Relaxed structures from a DFT study of As on O's site in YOF (R-3m)

They can include metastable forms and reference structures, such as a clean host or a free molecule. Learned potentials proposed many of the starting structures, and made any amorphous part.

A periodic cell (AsF22O21Y22, charge +1), relaxed in r2SCAN with forces of up to 0.32 eV/Å left:
66
Lattice="7.5924 -6.5752 0 -7.5924 -2.1917 6.2998 -1.8981 -7.6711 -6.2998" pbc="T T T"
F 0.247 -8.815 -5.794
Y 1.84 -9.793 -4.579
Y 3.561 -12.914 -4.521
As -1.941 -7.925 -4.09
O -0.065 -11.065 -4.027
O 3.751 -10.823 -3.984
O 1.942 -7.609 -3.995
O -1.915 -9.361 -2.721
O 0.008 -13.16 -2.262
O 5.709 -9.861 -2.318
O -5.671 -9.824 -2.305
O 1.808 -9.818 -2.349
O 0.029 -6.502 -2.252
O -3.879 -6.463 -2.225
Y 0.024 -10.928 -1.782
Y 0.039 -4.356 -1.815
Y -3.853 -10.958 -1.725
Y 3.758 -10.867 -1.715
Y 5.691 -7.678 -1.73
Y -5.688 -7.649 -1.739
Y 1.882 -7.641 -1.722
Y -1.911 -7.441 -1.486
F -5.594 -12.067 -0.803
F -1.901 -11.782 -0.828
F 1.839 -11.948 -0.694
F -3.673 -8.797 -0.695
F -0.116 -8.773 -0.687
F 3.626 -8.791 -0.744
F 1.975 -5.49 -0.684
F 0.114 -2.288 -0.742
F -7.561 -8.727 -0.643
F -1.974 -5.381 -0.636
F -1.988 -1.659 0.454
F -5.568 -7.619 0.611
F -0.007 -4.69 0.567
F -1.933 -14.202 0.71
F -3.821 -10.946 0.678
F -0.003 -10.935 0.683
F 1.851 -7.694 0.681
F -3.798 -4.371 0.712
F 3.724 -4.273 0.674
F -1.881 -7.647 0.771
Y -0.076 -2.673 1.46
Y -1.895 -12.018 1.731
Y 3.815 -8.788 1.725
Y -7.368 -8.628 1.701
Y 1.875 -5.578 1.748
Y -5.649 -5.424 1.711
Y -3.751 -8.785 1.76
Y 0.026 -8.803 1.765
Y -1.921 -5.584 1.841
O 3.787 -6.58 2.248
O -7.542 -6.514 2.24
O -1.88 -9.863 2.281
O 1.919 -9.847 2.288
O -3.801 -6.599 2.314
O 0.01 -6.629 2.361
O -1.897 -3.449 2.375
O -3.769 -8.785 4.01
O -5.651 -5.479 3.977
O 0.011 -8.794 4.055
O -1.86 -5.568 4.091
Y -3.797 -6.604 4.583
Y 0.023 -6.622 4.615
Y -5.655 -3.292 4.558
F -1.942 -7.789 5.762

A periodic cell (AsF22O21Y22, charge +2, atomic moments summing to 0.8 μB), relaxed in r2SCAN with forces of up to 0.30 eV/Å left:
66
Lattice="7.5924 -6.5752 0 -7.5924 -2.1917 6.2998 -1.8981 -7.6711 -6.2998" pbc="T T T"
F 0.03 -8.865 -5.625
Y 3.491 -12.85 -4.61
Y 1.799 -9.786 -4.543
As -1.961 -7.783 -4.221
O -0.098 -11.093 -3.95
O 3.72 -10.815 -3.992
O 1.949 -7.62 -4.011
O -1.832 -9.093 -2.947
O 5.711 -9.874 -2.339
O -5.699 -9.841 -2.294
O 1.834 -9.833 -2.325
O -3.782 -6.527 -2.336
O 0.042 -6.522 -2.282
O 0.043 -13.224 -2.225
Y -5.628 -7.686 -1.767
Y 0.039 -4.364 -1.807
Y -3.932 -11.028 -1.663
Y 0.114 -11.018 -1.717
Y 3.794 -10.888 -1.734
Y 1.897 -7.664 -1.715
Y 5.681 -7.697 -1.724
Y -1.846 -7.438 -1.466
F -1.896 -11.659 -0.917
F -3.592 -8.849 -0.763
F 0.08 -2.298 -0.755
F -5.699 -12.028 -0.706
F 1.941 -12.007 -0.718
F -0.147 -8.827 -0.704
F 3.651 -8.812 -0.746
F 1.949 -5.516 -0.678
F -7.566 -8.783 -0.592
F -1.962 -5.376 -0.645
F -1.988 -1.666 0.486
F -1.976 -14.076 0.628
F -5.516 -7.636 0.583
F -0.015 -4.663 0.589
F -3.819 -10.961 0.688
F 0.041 -10.972 0.671
F 1.835 -7.719 0.679
F -3.769 -4.364 0.744
F 3.652 -4.255 0.675
F -1.877 -7.626 0.768
Y -0.065 -2.648 1.463
Y -1.895 -12.007 1.729
Y 3.811 -8.799 1.735
Y -7.292 -8.559 1.696
Y -5.623 -5.41 1.733
Y -3.729 -8.792 1.752
Y 0.026 -8.803 1.771
Y 1.852 -5.59 1.768
Y -1.924 -5.563 1.867
O 3.793 -6.581 2.226
O -7.521 -6.499 2.244
O -1.866 -9.864 2.276
O 1.909 -9.849 2.321
O -3.799 -6.608 2.324
O -0.008 -6.623 2.373
O -1.854 -3.426 2.435
O -3.776 -8.803 4.001
O -5.654 -5.481 3.992
O -0.007 -8.792 4.067
O -1.903 -5.575 4.14
Y -3.829 -6.632 4.58
Y 0.022 -6.634 4.615
Y -5.692 -3.29 4.585
F -1.978 -7.803 5.76

A periodic cell (AsF22O21Y22, charge +5), relaxed in r2SCAN with forces of up to 0.20 eV/Å left:
66
Lattice="7.5924 -6.5752 0 -7.5924 -2.1917 6.2998 -1.8981 -7.6711 -6.2998" pbc="T T T"
F 0.006 -8.839 -5.673
Y 3.619 -13.161 -4.577
Y 1.902 -9.915 -4.595
Y -1.927 -9.961 -4.541
O 3.848 -10.882 -4.165
F -1.819 -7.732 -4.219
O 0.009 -10.945 -4.021
O 1.965 -7.705 -3.907
As -1.58 -5.272 -3.45
O 5.924 -10.304 -2.553
O -0.234 -6.199 -2.6
O 0.004 -13.11 -2.31
O -5.74 -9.858 -2.296
O 1.937 -9.913 -2.285
O -1.926 -9.785 -2.307
O -3.791 -6.598 -2.322
Y -3.862 -10.949 -1.774
Y 0 -10.938 -1.781
Y 3.705 -11.014 -1.669
Y 2.094 -7.756 -1.668
Y -5.732 -7.675 -1.742
Y 5.771 -7.453 -1.651
Y -1.996 -7.725 -1.542
Y 0.166 -4.316 -1.334
F 4.027 -8.841 -0.891
F 0.044 -8.504 -0.846
F -5.743 -12.072 -0.72
F -1.961 -12.073 -0.749
F 1.873 -12.085 -0.68
F -7.69 -8.731 -0.699
F -3.835 -8.702 -0.676
F 1.827 -5.603 -0.67
F -0.113 -2.184 -0.674
F -1.869 -5.497 -0.604
F -3.905 -10.801 0.608
F -0.064 -10.818 0.607
F 2.009 -7.771 0.65
F -3.844 -4.36 0.642
F 3.778 -4.441 0.643
F -5.686 -7.694 0.722
F -1.907 -7.732 0.718
F 5.677 -7.616 0.745
F 0.022 -4.37 0.827
Y -2.058 -11.671 1.431
Y -7.292 -9.011 1.454
O -0.476 -13.374 1.614
Y 3.799 -8.786 1.746
Y 0.052 -8.723 1.718
Y -5.695 -5.434 1.654
Y -3.78 -8.668 1.802
Y -1.936 -5.481 1.753
Y 1.916 -5.495 1.758
O 0.012 -6.564 2.235
O 1.895 -9.905 2.268
O 3.766 -6.586 2.318
O -3.856 -6.51 2.276
O -1.916 -3.299 2.284
O -1.917 -9.8 2.397
O -5.825 -5.541 3.933
O 0.041 -8.728 3.958
O -1.927 -5.489 3.987
O -3.723 -8.66 4.099
Y 0.017 -6.519 4.439
Y -3.816 -6.492 4.547
Y -5.712 -3.292 4.492
F -1.576 -7.558 5.794

A periodic cell (AsF22O21Y22, charge +4, atomic moments summing to 0.7 μB), relaxed in r2SCAN with forces of up to 0.27 eV/Å left:
66
Lattice="7.5924 -6.5752 0 -7.5924 -2.1917 6.2998 -1.8981 -7.6711 -6.2998" pbc="T T T"
F -0.014 -8.755 -5.615
Y 3.563 -13.26 -4.62
Y -1.923 -9.967 -4.624
Y 1.905 -9.887 -4.613
F -1.892 -7.704 -4.175
O 3.878 -10.978 -4.11
O 0.002 -10.942 -4.069
O 2.022 -7.72 -4.012
As 5.723 -11.617 -3.56
O 5.7 -10.055 -2.579
O -1.919 -9.789 -2.366
O -3.834 -6.606 -2.358
O 0.056 -6.626 -2.355
O 0.004 -13.118 -2.338
O 1.917 -9.901 -2.329
O -5.761 -9.848 -2.272
Y -3.847 -10.911 -1.801
Y -0.007 -10.925 -1.823
Y -5.738 -7.673 -1.728
Y 1.966 -7.698 -1.729
Y 5.731 -7.559 -1.734
Y 3.656 -10.999 -1.609
Y -1.898 -7.658 -1.641
Y 0.147 -4.437 -1.604
F 3.931 -8.829 -0.789
F -5.711 -12.055 -0.679
F -1.894 -12.092 -0.741
F 1.864 -12.084 -0.674
F -3.799 -8.71 -0.696
F -0.002 -8.746 -0.721
F 1.912 -5.501 -0.678
F -1.903 -5.422 -0.663
F -0.104 -2.241 -0.749
F -7.785 -8.619 -0.542
F -3.808 -10.866 0.591
F 0.022 -10.883 0.622
F 1.95 -7.719 0.624
F -1.898 -7.629 0.641
F -5.693 -7.684 0.717
F 5.692 -7.637 0.689
F -3.86 -4.379 0.67
F 0.016 -4.376 0.675
F 3.806 -4.414 0.681
Y -1.915 -11.576 1.402
Y -7.335 -8.899 1.68
Y 3.761 -8.798 1.727
Y 0.074 -8.691 1.695
Y -3.777 -8.648 1.739
Y -1.925 -5.463 1.718
Y 1.887 -5.474 1.713
Y -5.698 -5.449 1.731
O -7.676 -6.62 2.218
O 0.004 -6.544 2.23
O -1.925 -3.279 2.248
O 1.888 -9.877 2.291
O -1.878 -9.7 2.299
O 3.72 -6.624 2.287
O -3.821 -6.517 2.282
O 0.024 -8.732 3.978
O -5.722 -5.496 4
O -1.903 -5.446 3.976
O -3.737 -8.699 4.051
Y 0.006 -6.534 4.435
Y -5.728 -3.292 4.548
Y -3.772 -6.512 4.554
F -1.694 -7.576 5.723

A periodic cell (AsF22O21Y22, charge +3), relaxed in r2SCAN with forces of up to 0.56 eV/Å left:
66
Lattice="7.5924 -6.5752 0 -7.5924 -2.1917 6.2998 -1.8981 -7.6711 -6.2998" pbc="T T T"
F -0.043 -8.721 -5.623
Y 3.504 -13.354 -4.582
Y 1.916 -9.867 -4.589
F -1.914 -7.679 -4.218
O 0.007 -10.936 -4.096
O 3.58 -11.205 -3.875
As 5.48 -11.52 -3.732
O 5.613 -9.945 -2.72
O -0.008 -13.106 -2.351
O -1.905 -9.77 -2.413
O 0.053 -6.653 -2.351
O 1.891 -9.853 -2.293
O -3.88 -6.809 -2.286
O -5.748 -9.881 -2.245
Y 0.002 -10.9 -1.861
Y -3.824 -10.921 -1.772
Y 5.729 -7.593 -1.774
Y -5.786 -7.711 -1.704
Y 1.953 -7.693 -1.731
Y -1.904 -7.63 -1.679
Y 0.072 -4.452 -1.739
Y 3.648 -11.053 -1.619
F -1.845 -12.019 -0.783
F 3.935 -8.878 -0.768
F -0.133 -2.27 -0.796
F 1.884 -12.114 -0.701
F -0.045 -8.724 -0.698
F 1.858 -5.5 -0.717
F -1.914 -5.346 -0.691
F -5.685 -12.055 -0.636
F -3.739 -8.895 -0.594
F -7.79 -8.572 -0.518
F 0.209 -10.818 0.554
F 1.955 -7.719 0.605
F -1.917 -7.547 0.607
F -3.719 -11.069 0.747
F -5.647 -7.697 0.686
F 5.678 -7.695 0.684
F 3.776 -4.477 0.651
F -3.843 -4.411 0.7
F 0.002 -4.374 0.657
Y -1.648 -11.534 1.362
Y -7.375 -8.804 1.722
Y 3.762 -8.836 1.736
Y -3.76 -8.685 1.734
Y 0.119 -8.643 1.705
Y -1.918 -5.467 1.728
Y 1.868 -5.458 1.692
Y -0.022 -2.296 1.65
Y -5.64 -5.469 1.759
O -7.524 -6.555 2.246
O 0.001 -6.527 2.25
O -5.593 -9.883 2.266
O 1.897 -9.872 2.319
O -1.806 -9.628 2.264
O 3.651 -6.679 2.289
O -3.791 -6.558 2.312
O -1.918 -3.291 2.276
O 0.042 -8.721 4.005
O -5.685 -5.485 4.035
O -1.9 -5.458 4.004
O -3.732 -8.736 4.061
Y 0 -6.531 4.469
Y -3.775 -6.539 4.581
Y -5.721 -3.311 4.576
F -1.706 -7.608 5.747

A periodic cell (AsF22O21Y22, charge +3), relaxed in r2SCAN with forces of up to 0.51 eV/Å left:
66
Lattice="7.5924 -6.5752 0 -7.5924 -2.1917 6.2998 -1.8981 -7.6711 -6.2998" pbc="T T T"
F -0.034 -8.758 -5.611
Y 3.559 -13.253 -4.586
Y 1.897 -9.888 -4.589
F -1.899 -7.689 -4.189
O -0.003 -10.949 -4.063
O 3.695 -11.054 -3.977
O 2.034 -7.711 -4.013
As 5.725 -11.53 -3.729
O 5.711 -9.945 -2.718
O -1.916 -9.773 -2.397
O -0.005 -13.118 -2.332
O -5.757 -9.856 -2.277
O 1.891 -9.877 -2.295
O -3.868 -6.698 -2.316
O 0.082 -6.727 -2.31
Y -3.845 -10.899 -1.807
Y -0.005 -10.913 -1.82
Y 5.73 -7.583 -1.766
Y 3.688 -11.038 -1.68
Y -5.757 -7.688 -1.712
Y 1.981 -7.713 -1.716
Y -1.898 -7.621 -1.68
Y 0.115 -4.47 -1.678
F -1.9 -12.042 -0.787
F 3.961 -8.859 -0.795
F -0.124 -2.261 -0.767
F 1.88 -12.08 -0.69
F -5.697 -12.045 -0.66
F -3.773 -8.778 -0.669
F -0.05 -8.798 -0.657
F 1.888 -5.5 -0.689
F -1.9 -5.357 -0.69
F -7.779 -8.624 -0.526
F -3.836 -10.906 0.61
F 0.058 -10.928 0.644
F 1.953 -7.721 0.615
F -1.918 -7.553 0.611
F -5.67 -7.697 0.681
F 5.692 -7.638 0.689
F -3.85 -4.388 0.674
F 0.01 -4.379 0.679
F 3.781 -4.432 0.663
Y -1.911 -11.513 1.353
Y -7.335 -8.882 1.722
Y 3.762 -8.804 1.715
Y 0.086 -8.673 1.699
Y -3.783 -8.628 1.732
Y -1.925 -5.453 1.714
Y 1.878 -5.469 1.711
Y -0.025 -2.292 1.657
Y -5.68 -5.452 1.75
O 0.001 -6.542 2.246
O -1.926 -3.273 2.248
O 1.887 -9.865 2.297
O -1.869 -9.617 2.271
O 3.701 -6.629 2.28
O -3.812 -6.518 2.301
O -7.468 -6.698 2.352
O 0.027 -8.729 3.994
O -5.69 -5.466 4.039
O -1.901 -5.443 3.978
O -3.735 -8.703 4.061
Y 0.002 -6.535 4.463
Y -3.773 -6.512 4.575
Y -5.724 -3.294 4.564
F -1.702 -7.569 5.736

A periodic cell (AsF44O43Y44, charge +3), relaxed in r2SCAN:
132
Lattice="-1.8981 -1.0959 12.5995 -11.3886 2.1917 -6.2998 3.7962 -10.9587 -6.2998" pbc="T T T"
As -7.618 -7.002 -9.494
O -6.074 -7.885 -8.755
O -7.606 -4.192 -8.567
Y -3.766 -8.806 -8.05
Y -5.764 -5.367 -7.997
Y -7.606 -9.063 -7.563
F -3.984 -6.663 -7.147
F -1.948 -9.854 -7.017
F -9.515 -3.265 -6.97
F -7.591 -6.661 -6.812
F -0.096 -8.735 -5.685
F -1.987 -5.517 -5.683
F -3.797 -8.75 -5.623
F -9.489 -5.448 -5.619
F -5.684 -5.449 -5.621
F -7.583 -2.178 -5.611
F -7.596 -8.84 -5.422
F -9.818 1.246 -5.393
Y 1.646 -9.806 -4.83
Y -1.965 -9.843 -4.567
Y -3.81 -6.564 -4.576
Y -0.044 -6.543 -4.59
Y -9.469 -3.325 -4.557
Y -5.677 -9.886 -4.485
Y -7.579 -6.544 -4.514
Y -5.685 -3.274 -4.543
Y -7.587 -0.028 -4.543
O -5.685 -7.665 -4.011
O -1.902 -7.662 -4.012
O 1.854 -7.722 -4.035
O -7.569 -4.373 -3.978
O -3.804 -4.38 -4.006
O -9.489 -1.131 -4.019
O -5.716 -1.085 -3.999
O 2.235 -10.068 -2.434
O -5.691 -9.87 -2.277
O -1.897 -9.863 -2.283
O -7.589 -6.562 -2.265
O -3.778 -6.565 -2.312
O 0.028 -6.568 -2.305
O -9.491 -3.283 -2.297
O -5.663 -3.257 -2.251
O -1.917 -3.293 -2.303
O -11.407 0.045 -2.35
O -7.617 -0.003 -2.294
O -3.818 0.002 -2.305
Y -1.882 -7.659 -1.757
Y -9.5 -7.632 -1.783
Y -5.663 -7.644 -1.774
Y -0.025 -4.385 -1.764
Y -1.92 -1.117 -1.762
Y 1.941 -7.554 -1.7
Y -7.581 -4.368 -1.709
Y -3.793 -4.388 -1.728
Y -9.471 -1.15 -1.737
Y -5.691 -1.087 -1.719
F -7.536 -8.801 -0.751
F 0.168 -8.84 -0.82
F -3.785 -8.753 -0.694
F -5.696 -5.467 -0.69
F -1.905 -5.483 -0.688
F -9.506 -5.398 -0.702
F -7.609 -2.186 -0.669
F -0.023 -2.229 -0.674
F -3.688 -2.11 -0.588
F -9.444 1.089 -0.624
F -9.482 -7.606 0.464
F -1.836 -7.707 0.631
F -5.64 -7.629 0.626
F -0.026 -10.952 0.681
F -7.595 -4.394 0.724
F -3.826 -4.367 0.692
F -0.017 -4.428 0.69
F -9.521 -1.067 0.68
F -5.697 -1.08 0.69
F -1.628 -0.955 0.903
Y -7.381 -8.705 1.467
Y -3.755 -8.764 1.699
Y 0.014 -8.767 1.716
Y -1.919 -5.529 1.718
Y -9.507 -5.394 1.703
Y -5.686 -5.44 1.738
Y -0.017 -2.418 1.688
Y -11.42 -2.183 1.72
Y -7.613 -2.166 1.744
Y -3.832 -2.205 1.756
O -1.904 -9.853 2.266
O 1.896 -9.851 2.263
O -5.694 -9.828 2.271
O -7.581 -6.623 2.281
O -3.81 -6.591 2.269
O -0.006 -6.579 2.292
O -5.711 -3.261 2.31
O -1.936 -3.336 2.28
O -9.506 -3.24 2.262
O -11.421 -0.012 2.318
O -7.593 0.008 2.311
O -3.824 0.044 2.29
O -3.821 -8.778 3.986
O -0.011 -8.766 3.985
O -5.736 -5.465 4.006
O -1.936 -5.498 3.998
O -11.428 -2.185 3.992
O -3.805 -2.181 4.009
O -7.624 -2.149 4.046
Y -1.921 -9.847 4.502
Y -3.831 -6.585 4.543
Y -11.432 -0.005 4.538
Y -0.016 -6.58 4.552
Y -5.727 -3.275 4.581
Y -1.955 -3.349 4.555
Y -9.522 -3.189 4.59
Y -7.595 0.025 4.596
Y -3.855 -0.031 4.569
F -0.08 -10.979 5.556
F -1.914 -7.665 5.595
F -7.587 -4.367 5.628
F -3.821 -4.383 5.595
F -0.024 -4.356 5.574
F -5.678 -1.079 5.602
F -1.965 -1.117 5.683
F -9.646 -1.002 5.716
F -0.019 -6.577 6.999
F -5.705 -3.265 6.986
F -1.921 -3.283 6.977
F -7.61 -0.009 6.981
Y -3.827 -4.383 8.019
Y -5.717 -1.096 8.033
Y -1.961 -1.108 8.104
O -1.946 -5.488 8.561
O -3.827 -2.199 8.606
O -1.935 -1.086 10.335

A periodic cell (AsF44O43Y44, charge +3), relaxed in r2SCAN with forces of up to 0.17 eV/Å left:
132
Lattice="-1.8981 -1.0959 12.5995 -11.3886 2.1917 -6.2998 3.7962 -10.9587 -6.2998" pbc="T T T"
F -7.604 -8.808 -10.49
As -7.808 -6.041 -10.064
O -7.667 -4.503 -9.011
O -5.654 -7.744 -8.642
Y -3.749 -8.805 -8.015
Y -7.601 -8.741 -7.977
Y -5.596 -5.533 -8.037
F -9.336 -3.38 -7.082
F -1.906 -9.879 -6.989
F -3.796 -6.598 -7.023
F -7.604 -6.494 -7.007
F -7.595 -8.726 -5.674
F -5.656 -5.479 -5.664
F -3.798 -8.758 -5.625
F -0.04 -8.844 -5.615
F -9.519 -5.497 -5.61
F -1.894 -5.508 -5.626
F -7.555 -2.164 -5.644
F -9.484 1.135 -5.574
Y 1.589 -10.064 -4.574
Y -5.724 -9.834 -4.567
Y -1.968 -9.831 -4.554
Y -7.567 -6.572 -4.596
Y -3.795 -6.57 -4.578
Y -0.044 -6.567 -4.558
Y -9.458 -3.31 -4.581
Y -5.663 -3.282 -4.596
Y -7.552 -0.032 -4.566
O -7.56 -4.379 -4.071
O -5.69 -7.661 -4.032
O -1.898 -7.663 -4.005
O -3.783 -4.389 -4.023
O -9.476 -1.131 -4.03
O -5.66 -1.095 -4.003
O 1.697 -7.884 -3.899
O -11.376 0.086 -2.376
O 1.812 -10.062 -2.291
O -1.92 -9.86 -2.274
O -7.577 -6.568 -2.347
O -3.797 -6.575 -2.312
O -0.016 -6.579 -2.259
O -9.465 -3.309 -2.298
O -5.667 -3.283 -2.33
O -1.875 -3.297 -2.304
O -7.582 -0.004 -2.317
O -5.765 -9.817 -2.239
O -3.74 0.017 -2.241
Y -9.486 -7.671 -1.851
Y -5.687 -7.633 -1.755
Y -7.528 -4.365 -1.836
Y -3.778 -4.386 -1.755
Y -0.003 -4.392 -1.76
Y -1.887 -1.127 -1.752
Y -1.933 -7.672 -1.73
Y -9.471 -1.079 -1.743
Y -5.675 -1.096 -1.734
Y 1.747 -7.765 -1.622
F -0.018 -8.813 -0.683
F -3.796 -8.749 -0.681
F -9.421 -5.553 -0.738
F -5.677 -5.499 -0.704
F -1.906 -5.476 -0.68
F -3.789 -2.211 -0.681
F 0.001 -2.183 -0.662
F -7.599 -2.145 -0.725
F -9.493 1.114 -0.693
F -7.812 -8.623 -0.529
F 0.075 -4.432 0.627
F -7.4 -4.226 0.569
F -0.003 -10.977 0.683
F -5.658 -7.701 0.681
F -1.871 -7.691 0.679
F -3.797 -4.401 0.686
F -5.712 -1.09 0.668
F -1.918 -1.13 0.729
F -9.487 -1.028 0.655
Y -9.254 -4.931 1.363
Y -7.364 -8.803 1.72
Y -3.728 -8.78 1.737
Y -0.008 -8.781 1.733
Y -5.602 -5.478 1.728
Y -1.88 -5.518 1.715
Y -3.817 -2.282 1.728
Y 0.025 -2.338 1.679
Y -11.432 -2.103 1.723
Y -7.513 -2.031 1.747
O 1.907 -9.872 2.248
O -7.512 -6.55 2.237
O -5.609 -9.882 2.288
O -1.879 -9.885 2.297
O -3.762 -6.592 2.288
O 0.018 -6.579 2.275
O -5.702 -3.296 2.307
O -1.865 -3.34 2.262
O -9.442 -3.051 2.299
O -3.95 -0.103 2.302
O -11.409 0.037 2.285
O -7.632 0.074 2.326
O -3.753 -8.772 4.021
O 0.005 -8.771 3.991
O -5.663 -5.505 4.011
O -1.874 -5.495 4.002
O -3.783 -2.253 4.002
O -11.412 -2.163 4.004
O -7.57 -2.142 4.03
Y -0.001 -6.571 4.516
Y -1.878 -3.294 4.549
Y -1.885 -9.856 4.573
Y -3.755 -6.585 4.573
Y -5.695 -3.307 4.564
Y -9.492 -3.175 4.552
Y -3.872 -0.092 4.61
Y -11.427 0.023 4.568
Y -7.615 0.044 4.607
F -7.739 -4.472 5.454
F -3.775 -4.403 5.612
F 0.022 -4.362 5.591
F -1.88 -1.165 5.645
F -9.523 -1.091 5.599
F -5.699 -1.129 5.638
F -1.842 -7.681 5.659
F 0.206 -10.861 5.795
F -5.745 -3.343 6.928
F 0.075 -6.573 7.008
F -1.895 -3.31 6.986
F -7.582 -0.009 6.974
Y -3.798 -4.399 8.008
Y -5.684 -1.104 8.042
Y -1.93 -1.111 8.006
O -1.889 -5.499 8.57
O -3.815 -2.221 8.573
O -1.922 -1.097 10.284

A periodic cell (AsF22O21Y22, charge +2, atomic moments summing to 0.9 μB), relaxed in r2SCAN with forces of up to 0.47 eV/Å left:
66
Lattice="7.5924 -6.5752 0 -7.5924 -2.1917 6.2998 -1.8981 -7.6711 -6.2998" pbc="T T T"
F 0.04 -8.752 -5.595
Y 3.535 -13.288 -4.655
Y 1.913 -9.889 -4.589
O 0.018 -10.972 -4.056
O 3.772 -11.037 -4.082
F -1.917 -7.913 -4.11
As 5.697 -11.843 -3.804
O -3.834 -6.678 -2.386
O 0.035 -6.682 -2.408
O -0.004 -13.123 -2.335
O -5.729 -9.859 -2.264
O -1.893 -9.878 -2.313
O 1.936 -9.878 -2.332
O 5.704 -9.586 -2.336
Y -3.822 -10.936 -1.753
Y 0.04 -10.945 -1.781
Y 3.854 -10.926 -1.753
Y -0.055 -4.364 -1.776
Y -5.721 -7.666 -1.749
Y -1.894 -7.669 -1.705
Y 1.945 -7.677 -1.736
Y 5.73 -7.538 -1.711
F -5.707 -12.06 -0.666
F 1.913 -12.062 -0.711
F -3.775 -8.758 -0.685
F 0.004 -8.761 -0.71
F 3.785 -8.764 -0.68
F 1.816 -5.454 -0.744
F -1.908 -5.419 -0.671
F 0.022 -2.164 -0.653
F -1.874 -12.147 -0.621
F -7.726 -8.654 -0.592
F -1.893 -7.584 0.601
F 1.883 -7.646 0.637
F 3.756 -4.454 0.636
F -3.82 -4.378 0.649
F -0.025 -4.398 0.646
F -3.761 -10.916 0.656
F 0.02 -10.89 0.665
F -5.653 -7.691 0.656
F 5.665 -7.667 0.682
Y -1.873 -11.634 1.613
Y -7.312 -8.889 1.635
Y 3.763 -8.809 1.715
Y -3.759 -8.655 1.727
Y 0.063 -8.668 1.7
Y -1.938 -5.46 1.717
Y 1.852 -5.48 1.686
Y -5.685 -5.434 1.691
Y -0.006 -2.368 1.685
O -7.564 -6.632 2.206
O -5.54 -9.901 2.278
O 1.893 -9.851 2.27
O -1.864 -9.613 2.271
O 3.675 -6.64 2.274
O -3.826 -6.519 2.272
O -0.025 -6.524 2.263
O -1.926 -3.29 2.275
O 0.05 -8.708 3.982
O -5.75 -5.455 3.963
O -1.924 -5.455 3.992
O -3.766 -8.678 4.052
Y -3.849 -6.507 4.54
Y -0.001 -6.52 4.481
Y -5.722 -3.287 4.546
F -1.703 -7.548 5.735

A periodic cell (AsF22O21Y22, charge +5), relaxed in r2SCAN with forces of up to 0.27 eV/Å left:
66
Lattice="7.5924 -6.5752 0 -7.5924 -2.1917 6.2998 -1.8981 -7.6711 -6.2998" pbc="T T T"
F -0.002 -8.775 -5.608
F 1.965 -12.049 -5.546
Y 1.892 -9.873 -4.66
Y 3.569 -13.322 -4.646
Y -1.932 -9.96 -4.605
O 4.309 -11.075 -4.492
F -1.888 -7.666 -4.231
O 0.013 -10.922 -4.066
O 2.004 -7.734 -4.001
As 5.709 -11.61 -3.484
O 5.707 -10.122 -2.505
O 2.036 -9.959 -2.411
O -1.92 -9.729 -2.38
O -3.838 -6.508 -2.384
O 0.084 -6.51 -2.378
O 0.013 -13.103 -2.31
O -5.768 -9.845 -2.251
Y -3.858 -10.904 -1.804
Y 0.023 -10.903 -1.85
Y -5.748 -7.667 -1.711
Y 1.987 -7.694 -1.731
Y 5.727 -7.556 -1.727
Y -1.894 -7.645 -1.626
Y 3.66 -11.008 -1.45
Y 0.149 -4.449 -1.439
F -1.892 -11.988 -0.852
F 0.045 -8.712 -0.808
F -5.77 -12.083 -0.714
F 3.921 -8.829 -0.748
F -3.807 -8.646 -0.694
F -0.102 -2.241 -0.716
F 1.857 -12.081 -0.636
F -7.768 -8.664 -0.571
F 1.958 -5.484 -0.612
F -1.906 -5.446 -0.626
F -3.859 -10.853 0.579
F 0.061 -10.818 0.591
F 1.942 -7.721 0.643
F -1.865 -7.66 0.661
F 5.688 -7.674 0.707
F -5.735 -7.657 0.775
F -3.862 -4.393 0.756
F 0.011 -4.395 0.764
Y -1.894 -11.528 1.278
Y -7.352 -8.931 1.653
Y 0.075 -8.677 1.72
Y -3.788 -8.649 1.75
Y -5.709 -5.447 1.732
O -0.477 -13.25 1.82
Y 3.749 -8.799 1.759
Y -1.92 -5.48 1.78
Y 1.901 -5.483 1.759
O 1.879 -9.892 2.313
O -1.887 -9.721 2.317
O 3.724 -6.635 2.317
O -3.834 -6.521 2.303
O 0.011 -6.541 2.279
O -1.926 -3.284 2.271
O -5.827 -5.561 3.948
O -3.751 -8.713 4.049
O 0.014 -8.736 3.986
O -1.919 -5.458 4.013
Y 0.004 -6.531 4.471
Y -5.745 -3.293 4.548
Y -3.792 -6.53 4.561
F -1.727 -7.618 5.703
